{"formula": "K₃YF₆ (potassium hexafluoroyttrate)", "sg": "#14", "xc": "r²SCAN+D4", "average volume per atom [Å^3/atom]": 18.3}
{"formula": "SrGeO₃ (strontium metagermanate)", "sg": "#221", "xc": "r²SCAN+rVV10", "formation energy from the elements [eV atom⁻¹]": -2.53}
{"formula": "spinel-type potassium cadmium cyanide", "xc": "r²SCANh", "isotropic shear modulus [GPa]": 3.03, "aggregate Young's modulus [GPa]": 8.57, "orientation-averaged Poisson's ratio": 0.416, "elastic stiffness constant C11 [GPa]": 22.1, "elastic stiffness constant C12 [GPa]": 14.3, "elastic stiffness constant C13 [GPa]": 14.3}
{"formula": "greenockite (cadmium monosulfide)", "xc": "PBE+D3", "compression modulus [GPa]": 59, "expt.": "bulk modulus = 62 GPa (wurtzite, 298 K)"}
{"formula": "PtSe2", "sg": "P-3m1", "xc": "HSEsol", "remark": "the highest polar mode's", "Γ-point TO mode frequency [cm-1]": 245}
{"formula": "strontianite (SrCO3)", "sg": "Pnma", "xc": "PBEsol", "a-axis length [Å]": 5.958, "unit-cell edge length b [Å]": 5.090, "c-axis length [Å]": 8.389, "expt.": "a = 6.023 Å (powder X-ray diffraction, on the paper's own axes)"}
{"formula": "C15 NbCr₂", "xc": "MS2", "compression modulus [GPa]": 247, "expt.": "bulk modulus = 229.4 GPa (experiment quoted from Chu et al. 1995)"}
{"formula": "Ba₃InS₄Cl", "sg": "#140", "xc": "B3LYP", "calculated energy band gap [eV]": 4.27}
{"formula": "Cs₂CrO₄ (dicesium chromate)", "sg": "#62", "xc": "revTPSS", "average volume per atom [Å^3/atom]": 21.8, "expt.": "volume = 20.71 Å³/atom (diffraction)"}
{"formula": "Mg₃Cd", "sg": "#194", "xc": "r²SCAN+D4", "formation energy from the elements [eV atom⁻¹]": -0.07, "expt.": "formation enthalpy = -22 kJ/mol for Mg3Cd (D019)"}
{"formula": "GdCd4O(BO3)3", "sg": "Cm", "case": "on the r2SCAN structure", "xc": "r²SCAN with independent particles and HSE06's gap, where absorption reaches 1 per μm", "remark": "by direct transitions alone, 1.03 eV above the indirect gap", "calculated Eg^opt [eV]": 4.74}
{"formula": "KGaSnSe₄", "sg": "#23", "xc": "r²SCAN+D4", "average volume per atom [Å^3/atom]": 31.0}
{"formula": "alpha-calcium silicon nitride", "xc": "PBEsol", "a-axis length [Å]": 5.105, "unit-cell edge length b [Å]": 10.159, "c-axis length [Å]": 14.793, "expt.": "a = 5.123, b = 10.207, c = 14.823 Å (150 K, X-ray diffraction, on the paper's own axes)"}
{"formula": "Rb₄Ge(P₂S₆)₂", "sg": "#15", "xc": "HSE06+D3", "a-axis length [Å]": 11.981, "unit-cell edge length b [Å]": 7.879, "c-axis length [Å]": 23.258, "β [deg]": 100.00}
{"formula": "beta-SrCN2", "sg": "R-3m", "xc": "r²SCAN0", "formation energy from the elements [eV atom⁻¹]": -0.97, "expt.": "SrCN2 (phase not stated): formation enthalpy = -72.5 kcal/mol (298 K)"}
{"formula": "Heusler Mn₂VAl", "xc": "r²SCAN+D3", "magnetization M [μB/atom]": 1.03, "expt.": "saturation moment per atom = 0.485 μB (L21, 5 K)"}
{"formula": "Heusler Co₂TiAl", "xc": "vdW-DF-cx", "magnetization M [μB/atom]": 0.24, "expt.": "saturation moment per atom = 0.185 μB"}
{"formula": "NaV₂O₄", "sg": "#15", "xc": "r²SCAN+D3", "local spin moment on V [Bohr magnetons]": 1.15}
{"formula": "filled skutterudite LaRu₄P₁₂", "xc": "r²SCAN0", "elastic stiffness constant C33 [GPa]": 341, "elastic stiffness constant C44 [GPa]": 125, "elastic stiffness constant C66 [GPa]": 125}
{"formula": "half-Heusler titanium nickel stannide", "xc": "OFR2", "elastic stiffness constant C33 [GPa]": 250, "elastic stiffness constant C44 [GPa]": 72.7, "elastic stiffness constant C66 [GPa]": 72.7}
{"formula": "Tl₂Hg₃Se₄", "sg": "#15", "xc": "HSE06+D3", "calculated energy band gap [eV]": 1.62, "expt.": "optical gap = 1.57 eV (at an unstated temperature)"}
{"formula": "Ba₂GaSe₄", "sg": "#14", "xc": "r²SCAN0", "formation energy from the elements [eV atom⁻¹]": -1.80}
{"formula": "NH4Cl", "sg": "P-43m", "xc": "r²SCANh", "calculated Eg (direct) [eV]": 6.47}
{"formula": "yttrium gallium garnet (YGG)", "case": "geometry: r2SCAN", "xc": "G₀W₀@r²SCAN, plus r²SCAN's shift by spin-orbit coupling", "calculated Eg (direct) [eV]": 6.03, "expt.": "optical gap = 5.93 eV (8 K, host exciton peak)"}
{"formula": "CeCo3B2", "sg": "P6/mmm", "xc": "PBE0", "magnetization M [μB/atom]": 0.01}
{"formula": "antifluorite rubidium(I) oxide", "sg": "#225", "xc": "BLYP", "formation energy from the elements [eV atom⁻¹]": -0.99, "expt.": "formation enthalpy = -1.14 eV/atom (antifluorite, 298 K)"}
{"formula": "Sc₅Sn₃", "sg": "#193", "xc": "PET-OMat (a learned potential that was trained on PBE), at its own relaxed structure and not DFT's", "formation energy from the elements [eV atom⁻¹]": -0.69}
{"formula": "hcp Y", "sg": "P63/mmc", "xc": "optB86b-vdW", "average volume per atom [Å^3/atom]": 31.8, "expt.": "volume = 33.01 Å³/atom (diffraction)"}
{"formula": "antifluorite dipotassium selenide", "sg": "#225", "case": "structure from r2SCAN with the rVV10 vdW correction", "xc": "r²SCANh", "calculated Eg (direct) [eV]": 3.26}
{"formula": "MnP-type platinum monosilicide", "xc": "HSEsol", "formation energy from the elements [eV atom⁻¹]": -0.82, "expt.": "formation enthalpy = -120 kJ/mol, or -0.62 eV/atom (298.15 K)"}
{"formula": "Cr₅Si₃", "sg": "#140", "xc": "HSE06", "average volume per atom [Å^3/atom]": 13.6, "expt.": "volume = 12.18 Å³/atom (diffraction)"}
{"formula": "CaTa₄O₁₁", "sg": "#182", "xc": "vdW-DF-cx", "average volume per atom [Å^3/atom]": 12.9, "expt.": "volume = 12.81 Å³/atom (diffraction)"}